Computed values

When rhombohedral Hf7CN6 in R-3m, #166 (ε_biax = -2% in the (0001) plane) is calculated with DFT-PBEsol, the calculated band gap is 0.00 eV.

We ran DFT (LDA) on monoclinic Sn2Si3 in C2/m, #12 (shear strain of +1.2% between the [001] and [010] directions) and found that its calculated smallest direct gap is 0.227 eV.

When Pb2SeTe in P-6m2 (at 8 GPa) is calculated with DFT-PBEsol, the volume is 32.8 Å³ per atom.

We ran DFT (r2SCAN) on Ca3WO6 in R-3 and found that its lattice constant a is 9.389 Å, its lattice constant c is 11.00 Å, its density is 4.745 g/cm³ and its mean distance to the nearest neighbour is 2.046 Å.

When Al8C3Sn3 in C2/m (at 5 GPa) is calculated with DFT-PBE, the volume is 16.9 Å³ per atom.

We ran SevenNet-l3i5 (machine-learned potential) on trigonal WSiC2 in P3m1, #156 (ordering with P3m1 symmetry, 12% of pairs unlike) and found that its energy of formation is 0.12 eV per atom.

When a freestanding sheet of germanium monosulfide (uniaxial strain of +2.4% in the sheet plane, transverse to the shortest primitive vector, no Poisson relaxation) is calculated with DFT (LDA), the energy relative to the unstrained cell is 1.724 meV/atom and the uniaxial stress, positive in tension is 0.595 N/m.

We ran DFT-PBE on Sn2SiGeO8 in Immm (+3% biaxial strain in the (001) plane) and found that its longest distance from Ge to its first shell of neighbours is 2.033 Å and its strain normal to the (001) plane is -0.655 %.

When tetragonal CoNi2Si6 in I4/mmm, #139 (under uniaxial strain of -1% in the [100] direction) is calculated with GFN1-xTB (tight binding), the energy relative to the unstrained cell is 0.542 meV/atom and the uniaxial stress, positive in tension is -0.944 GPa.

We ran SevenNet-l3i5 (machine-learned potential) on wurtzite CdS in P63mc and found that its shear modulus (Hill average) is 15.06 GPa, its Young's modulus (Hill average) is 41.27 GPa, its elastic constant C11 is 74.11 GPa, its elastic constant C12 is 45.60 GPa, its elastic constant C13 is 38.80 GPa and its elastic constant C33 is 83.91 GPa. Measurements on it find a shear modulus of 15 GPa (hexagonal, 293 K, polycrystal average from single-crystal data), a Young's modulus of 42 GPa, a C11 of 90.7 GPa, a C12 of 53.2 GPa (hexagonal, single crystal, constant electric field), a C13 of 51 GPa and a C33 of 93.61 GPa (hexagonal, single crystal, 298 K).

We ran MACE-MPA-0 (machine-learned potential) on LiBiO3 in R-3 (remark: without LO-TO splitting) and found that its top optical phonon is 558 cm⁻¹.

We ran DFT-PBEsol on trigonal In2AlP2As in P3m1, #156 (at 3 GPa) and found that its volume is 23.5 Å³ per atom.

When Cs2LiInCl6 in P4/mmm (-1.6% biaxial strain in the (001) plane) is calculated with DFT-PBEsol, the hole mass (harmonic mean over directions) is 1.607 m_e, the energy relative to the unstrained cell is 3.324 meV/atom and the mean in-plane stress, positive in tension is -1.076 GPa.

We ran MACE-MPA-0+D3(BJ) (machine-learned potential) on trigonal HfZrS3Se in P3m1, #156 (under uniaxial strain of +2% in the [0001] direction) and found that its volume is 22.8 Å³ per atom.

When Ga5PAs4 in I-4m2 is calculated with GFN1-xTB (tight binding), the lowest optical phonon at the zone centre (negative if imaginary) is 51.50 cm⁻¹.

When trigonal HfTiTaN3 in P3m1, #156 is calculated with DFT-PBE, the density of states within about 0.2 eV of the Fermi level is 0.392 states/eV per atom.